rock-salt SnTe by r²SCAN => volume 32.3 Å³/atom [experimental value: volume = 31.55 Å³/atom (diffraction)]
Ti2TaCu3 [Pmmm] by HSE (remark: doubtful: it relaxed to a cell whose proportions differ from the given one's by over 8%) => volume 14.5 Å³/atom